formula  space group  functional  formation energy [eV per atom]  expt.
In2Ge3Te3O18  P-3c1  r2SCAN  -1.42  -
D022 NbNi<sub>3</sub>  -  r2SCAN  -0.27  NbNi3 (Pmmn): formation enthalpy = -130 kJ/mol (give or take 0.049, by calorimetry)
CaTiBr<sub>6</sub>  P312  rev-vdW-DF2  -1.50  -
PaAl4  P4/mmm  r2SCAN  -0.15  -
TlGaSe<sub>2</sub>  I-4m2  HSE06+D3  -0.61  -
LaHSe  P6<sub>3</sub>/mmc  r²SCAN+rVV10  -1.78  -
SiPS  Pnna  HSE06+D3  -0.44  -
YTiPt<sub>2</sub>  Fm-3m  PBE  -0.85  -
KCuSc2Te4  P2/m  r²SCAN+rVV10  -1.19  -
MgTiIr<sub>2</sub>Sb<sub>2</sub>  I-42d  r2SCAN  -0.68  -
PuAl<sub>4</sub>  Imma  r2SCAN  -0.32  formation enthalpy = -180.8 kJ/mol (solution calorimetry)
Fe<sub>3</sub>CdAlB<sub>3</sub>  Cmcm  r2SCAN  -0.17  -
YBi<sub>3</sub>(AsO<sub>4</sub>)<sub>4</sub>  P1  r2SCAN  -1.71  -
LiTaN2  R-3m  r2SCAN  -1.23  -
WTe<sub>2</sub>  Pnma  r²SCAN+D4  -0.12  WTe2 (Pmn21): formation enthalpy = -38 kJ/mol (single crystal, 298.15 K, fluorine combustion calorimetry)
In<sub>2</sub>Mo<sub>3</sub>O<sub>12</sub>  Pbcn  r2SCAN  -2.04  -